Relaxed structures from a DFT study of interstitial P in BaTiO3 (R3m)

They can include metastable forms and reference structures, such as a clean host or a free molecule. Learned potentials proposed many of the starting structures, and made any amorphous part.

A periodic cell (Ba12O36PTi12, charge +2, net moment 1 μB), relaxed in HSE06 with forces of up to 0.13 eV/Å left:
61
Lattice="-5.6797 6.5584 -4.6628 2.8399 8.198 4.6628 5.6797 6.5584 -4.6628" pbc="T T T"
O -2.812 9.721 -6.902
O 2.866 9.792 -6.851
O -1.343 12.305 -6.899
O 0.032 14.681 -6.925
O 1.435 12.322 -6.807
Ba 0.068 9.819 -6.619
Ti 0.021 13.14 -5.956
P 2.866 18.007 -4.821
Ba 0.019 16.361 -4.695
Ba 0.019 6.559 -4.603
O -1.416 9 -4.55
O 4.285 8.96 -4.596
Ba 2.86 11.454 -4.635
O -1.409 13.979 -4.618
O 4.291 13.96 -4.593
O -2.903 6.466 -4.536
O 1.422 8.984 -4.509
O 0.011 11.418 -4.497
O 1.523 14.034 -4.504
O 1.582 18.745 -4.324
O 2.868 16.554 -4.248
Ti 5.704 9.829 -3.711
Ti 0.046 9.831 -3.537
Ti -2.682 4.989 -3.423
Ti 2.814 14.628 -3.348
O 1.486 5.677 -2.381
Ba 2.875 8.188 -2.368
O 6.905 10.584 -2.396
Ti -2.791 11.347 -2.368
O -1.436 5.723 -2.285
Ba -2.838 8.121 -2.311
O 4.2 10.686 -2.289
Ba 0.071 13.106 -2.271
O 2.863 13.146 -2.265
Ba 5.68 13.131 -2.332
O -1.374 15.561 -2.32
O 0.016 8.089 -2.245
O -1.186 10.517 -2.222
O 1.492 10.666 -2.237
O 1.425 15.522 -2.168
O 4.328 15.542 -2.184
Ti 5.752 16.39 -1.276
Ti 2.887 11.321 -1.233
Ti 0.036 16.403 -1.232
Ti -0.003 6.706 -1.079
Ba 2.835 4.956 -0.385
O 1.397 2.436 0.01
O -0.007 4.851 -0.02
O 1.411 7.346 -0.043
O 2.868 9.864 0.009
O 4.381 12.275 0.037
Ba -2.807 14.768 -0.02
Ba 0.078 9.832 0.056
O 1.336 12.316 0.117
O 5.786 14.631 0.05
O -1.561 12.211 0.369
Ti 2.995 8.19 1.127
Ti 5.575 13.176 1.098
O 2.811 6.694 2.191
Ba 2.855 11.465 2.287
O 1.417 9.055 2.368

A periodic cell (Ba12O36PTi12, charge +5), relaxed in DD-RSH-CAM with forces of up to 0.11 eV/Å left:
61
Lattice="-5.6797 6.5584 -4.6628 2.8399 8.198 4.6628 5.6797 6.5584 -4.6628" pbc="T T T"
Ba -0.035 9.829 -6.972
O 1.394 12.263 -6.958
O 2.75 9.69 -6.858
O -1.403 12.321 -6.892
O 0.02 14.693 -6.879
Ti 0.033 13.287 -5.816
Ba 2.671 11.228 -4.962
Ba -5.656 6.593 -4.655
O 2.824 6.462 -4.564
Ba -0.044 6.579 -4.557
O -4.196 8.943 -4.614
O -1.431 8.969 -4.618
O 4.366 9.027 -4.572
Ba -2.793 11.437 -4.629
O 1.363 13.952 -4.62
O 2.868 16.303 -4.632
O 0.016 11.331 -4.466
O 1.357 8.971 -4.444
O 3.959 13.391 -3.862
Ti 5.711 9.868 -3.68
Ti -0.144 9.714 -3.644
Ti 3.077 5.064 -3.357
Ti 2.551 14.855 -3.417
O 4.511 10.778 -2.541
Ti 3.47 12.298 -2.508
Ba -2.84 8.1 -2.372
O 1.302 15.781 -2.417
O 2.714 3.312 -2.28
O 1.421 5.715 -2.35
Ba 2.846 8.258 -2.342
O -2.769 13.145 -2.301
Ba -0.121 13.065 -2.294
Ba -0.085 3.208 -2.171
O -1.347 5.697 -2.181
O -1.36 10.592 -2.184
O -4.091 10.665 -2.224
Ba 6.112 13.119 -2.171
O 4.211 15.56 -2.206
O -0.035 8.107 -2.105
O 1.972 11.025 -1.987
O 2.313 13.561 -2.038
Ti 0.117 6.383 -1.322
Ti 5.601 16.267 -1.262
Ti -0.138 16.507 -1.329
Ti -2.732 11.239 -1.181
P 2.384 11.223 -0.511
O 3.673 12.077 -0.491
Ba 5.611 9.939 -0.074
O 0.193 4.831 -0.04
O 4.25 7.42 0.049
O 1.502 7.363 0.132
Ba -0.157 9.566 0.143
O 2.693 9.877 0.097
O -1.456 12.242 0.103
O 0.017 14.532 0.094
O 1.297 11.956 0.222
O 6.983 12.289 0.169
Ti -0.228 13.114 1.13
Ti 2.874 8.005 1.175
O 1.349 8.99 2.44
O 4.253 9.066 2.37

A periodic cell (Ba12O36PTi12, charge +4, net moment 1 μB), relaxed in DD-RSH-CAM with forces of up to 0.13 eV/Å left:
61
Lattice="-5.6797 6.5584 -4.6628 2.8399 8.198 4.6628 5.6797 6.5584 -4.6628" pbc="T T T"
O -1.408 12.206 -6.971
O 2.849 9.87 -6.911
O 1.425 12.263 -6.929
O -2.839 9.72 -6.837
O -0.011 14.592 -6.826
Ti 0.066 13.061 -5.929
O -1.371 8.989 -4.573
O 1.405 9.047 -4.593
O -0.009 11.395 -4.58
Ba 2.851 11.519 -4.638
O 1.455 13.854 -4.56
O 2.852 6.45 -4.526
O -2.839 6.47 -4.52
O -4.276 9.053 -4.494
O 4.267 9.102 -4.507
O -1.481 13.866 -4.529
O 2.796 16.282 -4.545
Ba -0.026 15.945 -4.362
Ti 0.004 9.81 -3.683
Ti 5.681 9.883 -3.662
Ti 2.795 14.789 -3.59
Ti -2.821 5.033 -3.483
Ti 2.834 5.101 -3.381
Ba 5.679 13.678 -2.714
Ba 2.81 17.997 -2.36
O -1.405 5.749 -2.306
O 1.41 5.683 -2.34
O 0.016 8.136 -2.287
Ba -2.863 8.248 -2.312
Ba 2.862 8.245 -2.313
Ba -0.007 13.093 -2.315
O 4.286 15.701 -2.261
O -1.541 10.673 -2.242
O 1.539 10.669 -2.236
O 2.91 13.045 -2.221
O -2.91 13.062 -2.213
O 1.415 15.513 -2.234
O -1.372 15.55 -2.163
O 4.541 10.74 -1.967
O 6.83 10.736 -1.968
Ti -0.073 6.644 -1.311
Ti 5.666 16.555 -1.287
Ti -2.696 11.586 -1.194
Ti 2.699 11.567 -1.187
P 5.688 11.607 -1.155
Ti 0.008 16.412 -1.214
O -1.445 7.401 -0.064
Ba 0.001 9.909 -0.055
O 6.835 12.037 -0.06
O 4.539 12.052 -0.063
Ba 2.871 14.79 -0.056
Ba -0.022 0.062 -0.031
Ba 2.839 4.936 0.015
O 1.483 7.423 -0.029
O -1.485 12.286 0.049
O 1.479 12.29 0.047
O 0.013 4.879 0.104
O 2.883 9.75 0.124
Ti 2.846 8.194 1.029
Ba 2.869 11.45 2.315
O 1.381 9.158 2.451

A periodic cell (Ba12O36PTi12, charge +3), relaxed in DD-RSH-CAM with forces of up to 0.15 eV/Å left:
61
Lattice="-5.6797 6.5584 -4.6628 2.8399 8.198 4.6628 5.6797 6.5584 -4.6628" pbc="T T T"
O 2.866 9.776 -6.852
O -1.335 12.32 -6.906
O 0.039 14.693 -6.929
O 1.425 12.324 -6.81
Ba 0.065 9.811 -6.589
Ti 0.017 13.138 -5.975
Ba 0.025 16.362 -4.7
P 2.855 18.025 -4.747
Ba 0.009 6.565 -4.608
O 4.299 8.97 -4.608
Ba 2.853 11.451 -4.647
O 4.303 13.957 -4.584
O -2.9 6.449 -4.538
O -1.397 8.998 -4.54
O 1.408 8.995 -4.492
O 0.01 11.412 -4.49
O 1.545 14.047 -4.498
O 2.861 16.566 -4.278
O 1.579 18.746 -4.3
Ti 5.704 9.803 -3.737
Ti 0.033 9.815 -3.553
Ti -2.671 4.99 -3.419
Ti 2.826 14.62 -3.351
O 1.488 5.687 -2.387
Ba 2.876 8.19 -2.395
O -1.428 5.725 -2.28
Ba -2.837 8.11 -2.332
O -1.293 10.547 -2.277
O 4.213 10.69 -2.27
Ti -2.809 11.438 -2.296
Ba 0.093 13.115 -2.3
O 2.87 13.132 -2.263
Ba 5.66 13.142 -2.341
O -1.38 15.54 -2.332
O 0.01 8.105 -2.213
O 1.489 10.674 -2.209
O 1.425 15.522 -2.177
O 4.33 15.553 -2.196
O 0.022 17.9 -2.238
Ti 2.891 11.346 -1.254
Ti 0.011 16.372 -1.27
Ti 5.76 16.378 -1.293
Ti -0.007 6.706 -1.079
Ba 2.845 4.921 -0.397
O 1.384 2.422 -0.009
O 0.007 4.844 0
O 1.428 7.35 -0.026
O 4.248 7.437 0.036
Ba 0.073 9.846 0.043
O 2.875 9.838 0.026
O 4.378 12.276 0.037
O 5.779 14.63 0.043
Ba -2.807 14.775 -0.024
O 1.333 12.314 0.125
O -1.573 12.21 0.379
Ti 2.97 8.238 1.038
Ti 5.559 13.187 1.092
O 1.353 4.01 2.211
O 2.849 6.636 2.192
Ba 2.856 11.471 2.276
O 1.411 9.037 2.368

A periodic cell (Ba12O36PTi12, charge +1), relaxed in DD-RSH-CAM with forces of up to 0.11 eV/Å left:
61
Lattice="-5.6797 6.5584 -4.6628 2.8399 8.198 4.6628 5.6797 6.5584 -4.6628" pbc="T T T"
O 2.874 9.912 -6.901
O -1.287 12.335 -6.934
O 1.459 12.338 -6.946
O 0.007 14.744 -6.944
Ti 0.046 13.056 -5.971
Ti -2.943 8.276 -5.875
O -4.261 8.974 -4.651
O -1.417 9.065 -4.709
Ba -2.811 11.476 -4.678
O -0.001 11.541 -4.652
Ba 2.778 11.46 -4.654
O 1.461 13.956 -4.662
O 2.841 16.342 -4.66
O -2.829 6.489 -4.604
O 2.789 6.538 -4.591
O 1.338 9.128 -4.608
O 1.42 18.84 -4.608
O 4.268 9.025 -4.527
O 4.237 13.945 -4.408
Ti -0.039 9.898 -3.736
Ti 2.683 14.858 -3.658
Ti 5.578 9.745 -3.484
P 0.176 7.219 -2.503
Ba -0.019 3.348 -2.356
Ba -2.952 8.259 -2.404
Ba -0.044 13.117 -2.392
O 1.413 15.528 -2.414
Ba 2.786 18.036 -2.425
Ba 2.923 8.144 -2.306
O -0.425 8.678 -2.263
O 1.437 10.645 -2.282
O 4.23 10.572 -2.262
O 7.089 10.688 -2.276
O -1.539 10.879 -2.328
O 2.822 12.925 -2.304
O -1.443 15.573 -2.273
O 4.302 15.695 -2.274
O 0.027 17.872 -2.293
O 1.675 5.434 -2.238
O -1.044 6.153 -2.21
Ba 5.655 13.127 -2.1
Ti 2.771 11.4 -1.299
Ti -2.921 11.532 -1.329
Ti 5.661 16.437 -1.292
Ti -0.035 6.497 -0.438
Ba 2.749 14.627 -0.44
Ba -0.02 9.896 0.013
Ba 5.641 9.875 -0.009
O 4.272 12.278 0.046
Ba 8.459 14.752 -0.038
O -0.011 4.758 0.14
O 4.182 7.427 0.096
O 2.792 9.781 0.089
O -1.404 12.314 0.064
O 1.36 12.297 0.062
O 1.405 7.368 0.28
Ti -0.1 13.083 0.97
Ti 2.925 8.245 1.144
Ti 5.572 13.144 1.078
O 2.781 6.612 2.447
O 1.352 9.124 2.461

A periodic cell (Ba12O36PTi12, net moment 1 μB), relaxed in DD-RSH-CAM with forces of up to 0.15 eV/Å left:
61
Lattice="-5.6797 6.5584 -4.6628 2.8399 8.198 4.6628 5.6797 6.5584 -4.6628" pbc="T T T"
Ba 0.029 9.863 -6.992
O 1.391 12.244 -7.012
O 0.083 14.64 -6.997
O 2.78 9.746 -6.906
O -2.823 9.772 -6.921
O -1.399 12.292 -6.924
Ti 0.002 13.221 -5.93
Ti -2.684 8.278 -5.826
Ti 2.974 8.281 -5.804
Ba 2.719 11.586 -4.82
O -4.199 8.863 -4.728
O 4.262 8.936 -4.731
O -1.465 8.96 -4.652
Ba -2.715 11.531 -4.679
O 1.353 13.86 -4.669
O 2.832 6.516 -4.581
Ba 0.034 6.646 -4.62
O -0.024 11.374 -4.565
O 2.818 16.292 -4.578
O 1.405 9.04 -4.517
O 4.188 13.87 -4.542
Ba 0.142 16.3 -4.536
Ti -2.806 5.051 -3.481
Ti 0.117 9.925 -3.462
Ti 2.936 14.796 -3.48
P 4.084 10.402 -2.561
O -4.242 10.562 -2.394
Ba -0.018 13.164 -2.362
Ba 0.006 3.299 -2.297
O -1.515 5.685 -2.334
Ba 2.724 7.97 -2.308
Ba -2.769 8.193 -2.272
O -1.526 10.634 -2.271
O -2.868 13.033 -2.28
Ba 5.784 13.255 -2.343
O 1.382 15.545 -2.262
O 4.177 15.502 -2.315
O -0.055 8.116 -2.214
O 1.186 10.69 -2.202
O 2.731 13.064 -2.187
O 1.376 5.786 -2.137
O 4.547 11.29 -1.371
Ti -2.724 11.53 -1.216
Ti 0.107 6.606 -1.124
Ti 2.677 11.657 -1.041
O 0.102 4.827 0.01
O 1.339 7.369 0.034
O 4.21 7.398 -0.008
O -1.526 12.238 -0.015
O 6.96 12.279 0.045
Ba -2.838 14.73 -0.014
O -0.015 14.667 0.048
Ba -0.026 9.85 0.054
O 2.775 9.816 0.08
O 1.308 12.265 0.093
O 4.069 12.562 0.408
Ti 0.377 3.308 0.988
Ti 2.922 8.331 1.131
Ti 5.668 13.102 1.076
O 4.187 8.953 2.275
O 1.379 9.014 2.372

A periodic cell (Ba12O36PTi12, charge -1), relaxed in DD-RSH-CAM with forces of up to 0.16 eV/Å left:
61
Lattice="-5.6797 6.5584 -4.6628 2.8399 8.198 4.6628 5.6797 6.5584 -4.6628" pbc="T T T"
O 1.391 12.187 -6.986
O 0.149 14.544 -6.998
O 2.787 9.743 -6.907
O -2.847 9.774 -6.939
O -1.402 12.267 -6.922
Ti 0.057 13.13 -5.945
Ti -2.727 8.277 -5.847
Ti 2.974 8.263 -5.807
Ba 2.773 11.548 -4.785
O -4.227 8.887 -4.746
O -1.495 8.965 -4.67
O 4.259 8.968 -4.701
Ba -2.719 11.514 -4.679
O 2.833 6.537 -4.59
Ba 0.018 6.672 -4.632
O -0.03 11.371 -4.574
O 1.381 13.834 -4.648
Ba 0.125 16.254 -4.587
O 2.797 16.292 -4.598
O 1.389 9.031 -4.533
O 4.182 13.891 -4.549
Ti -2.782 5.023 -3.482
Ti 0.128 9.901 -3.451
Ti 2.924 14.779 -3.492
P 4.142 10.453 -2.469
Ba -0.009 13.144 -2.354
Ba 5.754 13.232 -2.373
Ba 0.011 3.278 -2.301
O -1.499 5.692 -2.345
Ba 2.779 8.008 -2.314
Ba -2.778 8.196 -2.299
O -1.535 10.637 -2.277
O -2.888 13.035 -2.281
O 4.168 15.519 -2.322
O 1.36 15.552 -2.271
Ba 2.856 18.033 -2.337
O 1.434 5.843 -2.156
O -0.054 8.146 -2.247
O 1.196 10.683 -2.228
O 2.726 13.112 -2.175
O 4.584 11.376 -1.243
Ti -2.748 11.522 -1.218
Ti 0.151 6.579 -1.128
Ti 2.73 11.673 -1.037
O 0.153 4.878 -0.104
O 1.349 7.396 0.033
O 4.19 7.402 0.032
Ba -0.021 9.844 0.04
O -1.552 12.222 -0.02
O 6.946 12.284 0.049
Ba -2.831 14.719 -0.008
O 2.765 9.82 0.134
O 1.276 12.256 0.089
O -0.032 14.66 0.059
O 4.012 12.638 0.46
Ti 0.292 3.333 0.976
Ti 2.946 8.301 1.121
Ti 5.653 13.121 1.084
O 1.405 4.013 2.241
O 4.196 8.942 2.304
O 1.355 9.021 2.415

A periodic cell (Ba12O36PTi12, charge +2, net moment 1 μB), relaxed in DD-RSH-CAM with forces of up to 0.18 eV/Å left:
61
Lattice="-5.6797 6.5584 -4.6628 2.8399 8.198 4.6628 5.6797 6.5584 -4.6628" pbc="T T T"
O -2.81 9.709 -6.895
O -1.335 12.311 -6.895
O 0.033 14.676 -6.922
O 2.863 9.788 -6.845
O 1.429 12.327 -6.8
Ba 0.068 9.819 -6.609
Ti 0.015 13.141 -5.956
P 2.864 18.008 -4.801
Ba 0.026 16.361 -4.702
Ba 0.021 6.557 -4.596
O 4.287 8.962 -4.6
Ba 2.853 11.456 -4.636
O 4.301 13.958 -4.591
O -2.908 6.457 -4.532
O -1.417 8.998 -4.55
O 1.417 8.985 -4.504
O 0.011 11.412 -4.496
O 1.541 14.048 -4.491
O 1.587 18.739 -4.309
O 2.867 16.563 -4.236
Ti 5.712 9.833 -3.722
Ti 0.036 9.828 -3.537
Ti -2.69 4.987 -3.418
Ti 2.822 14.638 -3.334
O 1.501 5.669 -2.393
Ba 2.87 8.185 -2.382
O 6.916 10.586 -2.433
Ti -2.786 11.354 -2.364
O -1.445 5.725 -2.287
Ba -2.841 8.119 -2.318
O 4.198 10.686 -2.288
Ba 0.079 13.104 -2.279
O 2.867 13.148 -2.262
Ba 5.683 13.136 -2.33
O -1.376 15.557 -2.327
O 0.012 8.084 -2.24
O -1.191 10.52 -2.236
O 1.497 10.669 -2.232
O 1.426 15.52 -2.159
O 4.334 15.549 -2.179
Ti 5.759 16.397 -1.268
Ti 2.892 11.317 -1.236
Ti 0.028 16.395 -1.24
Ti -0.015 6.705 -1.074
Ba 2.83 4.954 -0.391
O 1.39 2.434 -0.002
O -0.011 4.848 -0.029
O 1.405 7.343 -0.047
O 4.264 7.428 0.04
O 2.871 9.864 0.005
O 4.389 12.27 0.036
O 5.791 14.621 0.05
Ba -2.808 14.766 -0.022
Ba 0.077 9.839 0.054
O 1.322 12.318 0.125
O -1.572 12.207 0.386
Ti 2.991 8.189 1.117
Ti 5.581 13.171 1.092
O 2.818 6.699 2.184
Ba 2.855 11.472 2.279
O 1.411 9.065 2.373

A periodic cell (Ba12O36PTi12, charge +3), relaxed in r2SCAN with forces of up to 0.31 eV/Å left:
61
Lattice="-5.6797 6.5584 -4.6628 2.8399 8.198 4.6628 5.6797 6.5584 -4.6628" pbc="T T T"
O 2.862 9.794 -6.88
O -1.34 12.305 -6.935
O 0.026 14.711 -6.939
O 1.437 12.31 -6.848
Ba 0.052 9.823 -6.624
Ti 0.031 13.137 -5.926
P 2.864 18.02 -4.794
Ba -5.642 6.577 -4.658
Ba 0.021 16.361 -4.666
O -2.884 6.476 -4.571
Ba 0.013 6.538 -4.599
O -1.426 8.989 -4.563
O 4.279 8.97 -4.617
Ba 2.862 11.477 -4.633
O 4.295 13.955 -4.61
O 1.44 8.978 -4.534
O 0.008 11.429 -4.511
O 1.503 14.012 -4.539
O 2.866 16.547 -4.322
O 1.577 18.75 -4.346
Ti 5.663 9.802 -3.678
Ti 0.084 9.798 -3.514
Ti -2.681 4.972 -3.416
Ti 2.802 14.647 -3.334
O 1.473 5.693 -2.385
Ba 2.881 8.176 -2.356
O 7.009 10.557 -2.4
O -1.416 5.719 -2.286
Ba -2.831 8.123 -2.301
O 0.026 8.129 -2.255
O -1.278 10.531 -2.265
O 4.235 10.672 -2.291
Ti -2.809 11.433 -2.322
Ba 0.068 13.111 -2.286
O 2.864 13.12 -2.264
Ba 5.664 13.132 -2.332
O -1.396 15.55 -2.326
O 0.027 17.924 -2.26
O 1.477 10.652 -2.244
O 1.437 15.527 -2.207
O 4.303 15.548 -2.224
Ti 5.743 16.375 -1.267
Ti 2.888 11.364 -1.219
Ti 0.027 16.4 -1.177
Ti -0.001 6.685 -1.061
Ba 2.841 4.942 -0.385
O 1.402 2.434 0.009
O 0.01 4.869 0.009
O 1.434 7.349 -0.015
O 4.257 7.407 0.042
Ba 0.067 9.829 0.048
O 2.871 9.848 0.019
O 4.36 12.266 0.021
O 5.772 14.652 0.025
O 1.367 12.297 0.085
O -1.551 12.213 0.336
Ti 2.973 8.261 1.099
Ti 5.581 13.178 1.111
O 2.835 6.654 2.249
Ba 2.864 11.476 2.308
O 1.426 9.032 2.355

A periodic cell (Ba12O36PTi12, charge +1), relaxed in r2SCAN with forces of up to 0.17 eV/Å left:
61
Lattice="-5.6797 6.5584 -4.6628 2.8399 8.198 4.6628 5.6797 6.5584 -4.6628" pbc="T T T"
O 1.457 12.332 -6.956
O 2.888 9.93 -6.917
O -1.34 12.319 -6.948
O -0.014 14.746 -6.949
Ti 0.004 13.069 -5.922
Ti -2.918 8.277 -5.835
O -4.247 8.969 -4.661
O -1.415 9.036 -4.692
O -0.012 11.534 -4.66
O 1.441 13.952 -4.672
O 2.855 16.368 -4.681
O -2.819 6.517 -4.629
O 2.781 6.561 -4.597
O 4.244 9.006 -4.556
O 1.359 9.104 -4.632
Ba -2.815 11.461 -4.643
Ba 2.785 11.463 -4.647
O 1.428 18.849 -4.624
O 4.238 13.921 -4.455
Ti -0.025 9.903 -3.67
Ti 2.711 14.845 -3.644
Ti 5.563 9.758 -3.447
P 0.138 7.222 -2.545
Ba -2.967 8.239 -2.377
Ba -0.034 13.127 -2.364
O 1.412 15.55 -2.433
Ba 2.809 18.043 -2.4
Ba -0.032 3.318 -2.332
O -1.09 6.117 -2.283
Ba 2.895 8.17 -2.285
O 1.415 10.63 -2.304
O 4.245 10.584 -2.276
O 7.081 10.678 -2.291
O -1.506 10.872 -2.342
O 2.821 12.949 -2.348
O 4.3 15.671 -2.31
O 0.036 17.932 -2.3
O 1.601 5.477 -2.207
O -0.446 8.67 -2.187
Ba 5.652 13.123 -2.125
Ti -2.91 11.514 -1.284
Ti 2.756 11.424 -1.25
Ti 5.667 16.418 -1.234
Ti -0.01 6.476 -0.49
Ba 2.765 14.635 -0.459
Ba 5.645 9.871 0.009
O 1.396 12.293 0.026
O 4.262 12.281 0.041
Ba 8.475 14.754 -0.008
O -0.003 4.745 0.115
O 4.217 7.406 0.065
O 2.807 9.802 0.064
Ba -0.012 9.9 0.068
O -1.399 12.323 0.058
O 1.423 7.379 0.212
Ti -0.082 13.101 1.019
Ti 5.577 13.141 1.134
Ti 2.92 8.24 1.177
O 2.786 6.62 2.416
O 4.241 9.018 2.37
O 1.375 9.089 2.439

A periodic cell (Ba12O36PTi12, charge +4, atomic moments summing to 0.7 μB), relaxed in r2SCAN with forces of up to 0.21 eV/Å left:
61
Lattice="-5.6797 6.5584 -4.6628 2.8399 8.198 4.6628 5.6797 6.5584 -4.6628" pbc="T T T"
O -2.706 9.842 -6.936
O -1.35 12.341 -6.93
O 1.467 12.255 -6.948
O 0.033 14.73 -6.885
Ti -0.059 13.133 -5.889
Ti 2.704 8.126 -5.71
O 2.922 6.59 -4.652
O 1.465 9.05 -4.672
Ba 2.864 11.46 -4.674
Ba 0.012 6.519 -4.62
O -1.355 9.006 -4.626
Ba -2.819 11.479 -4.64
O 0.014 11.451 -4.621
O 1.393 13.912 -4.56
O 4.138 13.881 -4.584
O 2.696 16.383 -4.626
O 1.459 18.911 -4.623
O -4.228 9.039 -4.507
O 4.323 9.058 -4.545
Ti -0.095 9.884 -3.607
Ti 2.717 14.688 -3.567
Ti -2.969 5.004 -3.521
Ti 5.667 9.815 -3.523
O 0.005 8.11 -2.354
Ba -2.887 8.174 -2.365
O -1.5 10.697 -2.402
Ba 5.618 13.136 -2.356
Ba 2.853 18.015 -2.355
Ba 2.806 8.2 -2.315
Ba -0.046 13.071 -2.312
O 1.444 15.558 -2.257
O 4.353 15.623 -2.259
O -1.345 5.715 -2.25
O 1.483 5.801 -2.245
O 4.22 10.647 -2.188
O 1.438 10.661 -2.224
O 7.082 10.727 -2.225
O 2.779 13.098 -2.208
O -1.325 15.615 -2.22
Ba 0.41 3.458 -2.006
Ti -0.016 6.524 -1.269
Ti 2.826 11.472 -1.31
Ti -2.995 11.465 -1.188
Ti 0.08 16.336 -1.242
Ba -0.499 9.58 -0.381
Ba 0.012 0.053 0.002
Ba 5.635 9.842 0.034
O 0.033 4.928 0.133
O 4.226 7.431 0.055
O 1.448 7.474 0.106
O -1.337 12.294 0.074
O 4.358 12.359 0.118
O 0.088 14.683 0.05
O 2.674 10.029 0.336
O 1.501 12.034 0.332
Ti 5.718 13.078 1.114
Ti 2.844 8.039 1.156
P 1.335 10.597 1.159
O 0.344 11.372 2.248
O 1.531 9.368 2.258
O 2.787 6.636 2.402

A periodic cell (Ba12O36PTi12, charge +4, atomic moments summing to 0.7 μB), relaxed in r2SCAN with forces of up to 0.10 eV/Å left:
61
Lattice="-5.6797 6.5584 -4.6628 2.8399 8.198 4.6628 5.6797 6.5584 -4.6628" pbc="T T T"
P -0.007 11.582 -8.17
O 1.155 12.042 -7.07
O -1.166 12.052 -7.071
O -2.808 9.773 -6.9
O 2.795 9.759 -6.895
O 0.011 14.665 -6.908
O 1.412 17.264 -6.864
Ba -0.003 9.409 -6.663
Ti -2.793 8.256 -5.855
Ti -0.007 13.278 -5.721
Ba -2.814 11.481 -4.656
Ba 2.819 11.456 -4.669
O -1.437 13.888 -4.681
O -2.927 6.502 -4.573
Ba -0.008 6.527 -4.61
O 2.924 6.506 -4.577
O -1.443 8.951 -4.551
O 4.264 9.138 -4.598
O 1.422 13.859 -4.639
O 4.262 13.905 -4.592
Ba 0.025 16.441 -4.622
O 1.408 8.956 -4.537
O -0.012 11.374 -4.538
O 2.828 16.28 -4.522
O 1.673 18.911 -4.324
Ti 5.663 9.974 -3.569
Ti -2.698 4.993 -3.507
Ti 2.688 4.994 -3.508
Ti 0.037 9.861 -3.483
Ti 2.861 14.736 -3.532
Ba 0.003 3.36 -2.356
Ba 2.867 8.216 -2.356
O -1.502 5.725 -2.282
O 1.486 5.734 -2.285
Ba -2.86 8.223 -2.33
O 1.432 10.626 -2.261
O 4.255 10.68 -2.274
O 2.824 13.048 -2.255
Ba -0.021 13.14 -2.293
Ba 5.7 13.157 -2.299
O -0.02 8.141 -2.223
O -1.432 10.667 -2.193
O -2.837 13.078 -2.224
O 1.378 15.488 -2.235
O 4.286 15.488 -2.227
Ti -2.844 11.482 -1.307
Ti 2.844 11.462 -1.296
Ti 5.659 16.42 -1.225
Ti 0.02 6.696 -1.079
Ba 0.023 0.553 -0.368
O 1.415 7.384 0.022
O 2.847 9.811 0.02
Ba -0.025 9.87 0.039
O 1.434 2.588 0.074
O 0.013 4.944 0.075
O 1.331 12.288 0.061
O 4.34 12.299 0.061
O -1.688 12.347 0.34
Ti 2.835 8.32 1.085
O 4.278 9.036 2.239
O 1.385 9.058 2.273
